{"formula": "tetragonal Al2 Ir1 Rh1 Ru2 Ti2", "sg": "I4mm, No. 107", "xc": "r2SCAN+rVV10", "remark": "doubtful: it includes the strain energy of another functional's geometry", "formation energy [eV atom⁻¹]": -1.0}
{"formula": "orthorhombic Ni1 Rh4 Y1", "sg": "Cmmm, No. 65", "xc": "DFT (PBE)", "remark": "doubtful: the cell and its end members may not have kept one structure", "ΔH_mix relative to YNi₅ (P6/mmm) and YRh₅ (P6/mmm) [meV per atom]": -13.19}
{"formula": "tetragonal La1 O8 Si2 Ta1 (100) surface", "sg": "I-4m2, No. 119", "case": "10.3 Å thick", "xc": "DFT (PBEsol)", "E_vac − E_CBM [eV]": 4.0}
{"formula": "monoclinic Mo1 S4 W1", "sg": "Cm, No. 8", "case": "two-dimensional (2D) nanosheet, 1-layer-thick film", "xc": "HSE06@PBE", "ionization potential [eV]": 6.0}
{"formula": "monoclinic Al1 Ga2 In1 O8 Zn2", "sg": "Pm, No. 6", "xc": "DFT (PBEsol)", "formation energy [eV atom⁻¹]": -1.9}
{"formula": "Hf4C3", "sg": "Fmmm", "xc": "DFT (PBE)", "average volume per atom [Å^3/atom]": 14}
{"formula": "rhombohedral nickel trialuminide", "sg": "R-3m, No. 166", "xc": "r2SCAN+rVV10", "N(E) within ~0.2 eV of E_F [states/eV per atom]": 0.291, "Fermi-surface average of v_F [10⁵ m/s]": 6.920}
{"formula": "monoclinic lead metasilicate", "sg": "Cm, No. 8", "xc": "DFT (LDA)", "average volume per atom [Å^3/atom]": 14, "experiment": "PbSiO3 (P2/c): volume 14.79 Å³/atom (diffraction)"}
{"formula": "orthorhombic Ni1 Th1 (100) surface", "sg": "Pnma, No. 62", "case": "13.9 Å thick", "xc": "DFT (r2SCAN)", "E_surf [J/m2]": 1.5}
{"formula": "hexagonal C5 Mo3 Ta2", "sg": "P-6m2, No. 187", "xc": "DFT (PBEsol)", "unit-cell parameter a [Å]": 2.940, "length of lattice vector c [Å]": 14.18}
{"formula": "Li2LaAl", "sg": "Fm-3m", "case": "neutral La-on-Al antisite, 32-atom cell", "xc": "DFT (r2SCAN)", "N(E) within ~0.4 eV of E_F [states/eV per atom]": 0.439}
{"formula": "trigonal Cr1 N3 Ti2", "sg": "P-3m1, No. 164", "xc": "DFT (PBEsol)", "unit-cell parameter a [Å]": 2.970, "length of lattice vector c [Å]": 7.059}
{"formula": "cubic Fe1 O6 Sn2 Ta1", "sg": "Fm-3m, No. 225", "xc": "DFT (r2SCAN)", "remark": "not the ground state; doubtful: it includes the strain energy of another functional's geometry", "formation energy [eV atom⁻¹]": -1.9}
{"formula": "trigonal Ga1 In3 Se2 Te2", "sg": "P3m1, No. 156", "case": "chlorine at the selenium position (Cl_Se) (next to 3 Ga), substituted fraction x = 1/8", "xc": "PBE+D3(BJ)", "unit-cell parameter a [Å]": 4.143, "length of lattice vector c [Å]": 16.90, "average nearest-neighbor distance at the 3-coordinate dopant site [Å]": 2.694, "change in cell volume per atom [%]": 0.609}
{"formula": "InGa2Sb3", "sg": "Cm", "case": "neutral Ga-on-Sb antisite (next to 2 Ga and 2 In), 30-atom cell", "xc": "B3LYP", "remark": "doubtful", "total spin moment m_s of the cell [μB]": 2}
{"formula": "rhombohedral Bi2 O6 Pb1 Ti1", "sg": "R3, No. 146", "case": "neutral bismuth monovacancy (V_Bi) (site 1 of 2), 30-atom simulation cell, with respect to the elemental phases", "xc": "PET-OMat-S (machine-learned potential)", "formation energy [eV]": 3.6}
{"formula": "monoclinic Ge1 Hf1 Si3 Ti1 (100) surface", "sg": "C2, No. 5", "case": "8.6 Å thick", "xc": "DFT (r2SCAN)", "work function [eV]": 4.1}
{"formula": "Janus SnSSe", "sg": "P3m1, No. 156", "case": "with +0.75% equibiaxial strain applied parallel to (0001)", "xc": "r2SCAN+rVV10", "calculated widest band gap in the vicinity of the Fermi level [eV]": 0.928, "calculated energy separation between the highest filled and lowest empty states [eV]": 0.928, "experiment": "SnSSe (alloy, P-3m1): band gap 1.59 eV (nanostructure, diffuse reflectance)"}
{"formula": "monoclinic C3 Ge2 Si5", "sg": "C2, No. 5", "xc": "PET-MAD-S 1.6 (machine-learned potential)", "softest optical mode frequency at q = 0 (negative if unstable) [cm⁻¹]": 182.4}
{"formula": "diamond-cubic germanium", "sg": "Fd-3m, No. 227", "xc": "PET-OMat-S (machine-learned potential)", "polycrystalline shear modulus in the Voigt-Reuss-Hill approximation [GPa]": 41.73, "Hill-averaged Young's modulus [GPa]": 100.1, "elastic stiffness c11 [GPa]": 95.86, "elastic stiffness c12 [GPa]": 35.36, "elastic stiffness c44 [GPa]": 51.77, "ν (Hill average)": 0.200, "experiment": "shear modulus 53.82 GPa (298 K, quasi-isotropic), Young's modulus 138 GPa, C11 128.53 GPa (single crystal, 293 K, high purity), C12 48 GPa (diamond), C44 67.1 GPa (at room temperature, by ultrasonic waves, on a single crystal), Poisson's ratio 0.278 (close to -s12/s11, cube-axis value)"}
{"formula": "monoclinic As4 Fe1 (001) surface", "sg": "C2/c, No. 15", "case": "20.7 Å thick", "xc": "DFT (PBEsol)", "remark": "doubtful", "calculated energy band gap [eV]": 0.0}
{"formula": "MoP", "sg": "P63/mmc", "case": "(10-10) surface, 11.0 Å film", "xc": "DFT (LDA)", "calculated energy band gap [eV]": 0.0, "experiment": "bulk MoP (P-6m2): band gap 0 eV (a metal, no gap)"}
{"formula": "tetragonal Ga2 N1 P1", "sg": "P-4m2, No. 115", "xc": "PET-OMAD-S (machine-learned potential)", "ΔH_mix relative to GaN (F-43m) and GaP (F-43m) [meV per atom]": 211.7}
{"formula": "trigonal Al1 In5 N6 (10-10) surface", "sg": "P31m, No. 157", "case": "5.2 Å thick", "xc": "MACE-MPA-0+D3(BJ) (machine-learned potential)", "E_surf [J/m2]": 1.8}
{"formula": "orthorhombic C1 N1 Ta2 (100) surface", "sg": "Imm2, No. 44", "case": "6.0 Å thick", "xc": "DFT (PBEsol)", "N(E) within ~0.2 eV of E_F [states/eV per atom]": 0.639}
{"formula": "monoclinic aluminium phosphate (001) surface", "sg": "P2₁, No. 4", "case": "9.0 Å thick", "xc": "DFT (PBE)", "E_surf [J/m2]": 0.9}
{"formula": "Al2CTe", "sg": "R3m", "case": "(11-20) surface, 3.6 Å film", "xc": "DFT (PBEsol)", "E_surf [J/m2]": 0.6}
{"formula": "monoclinic Hf1 S4 V1", "sg": "P2/m, No. 10", "case": "two-dimensional (2D) nanosheet, 1-layer-thick film", "xc": "DFT (PBE)", "N(E) within ~0.2 eV of E_F [states/eV per atom]": 0.429, "near-E_F spin polarization [%]": 92.61, "maximum local spin moment [μB]": 1.287}
{"formula": "tetragonal C3 Nb1 Ta2", "sg": "I4/mmm, No. 139", "xc": "DFT (PBEsol)", "unit-cell parameter a [Å]": 3.142, "length of lattice vector c [Å]": 13.35, "D_calc [g cm⁻³]": 12.37, "nearest-neighbor distance averaged over all atoms [Å]": 2.206, "min. internuclear distance [Å]": 2.190}
{"formula": "tetragonal B1 Cu1 S2 (110) surface", "sg": "I-42d, No. 122", "case": "7.0 Å thick", "xc": "hybrid DFT (HSE06)", "calculated energy band gap [eV]": 2.6, "experiment": "B1 Cu1 S2 (I-42d): optical gap 3.61 eV (at an unstated temperature, by diffuse reflectance, on a powder)"}
{"formula": "zinc-blende indium phosphide (110) surface", "case": "4.2 Å thick", "xc": "PBEsol+D3(BJ)", "remark": "doubtful: it includes the strain energy of another functional's geometry", "E_surf [J/m2]": 0.8, "experiment": "surface energy 0.86 J/m² ((110) face, fracture surface energy)"}
{"formula": "P1 Pb1 Te3", "case": "arsenic at the phosphorus position (As_P) in a sheet, substituted fraction x = 1/6", "xc": "DFT (r2SCAN)", "ionization potential [eV]": 5.4}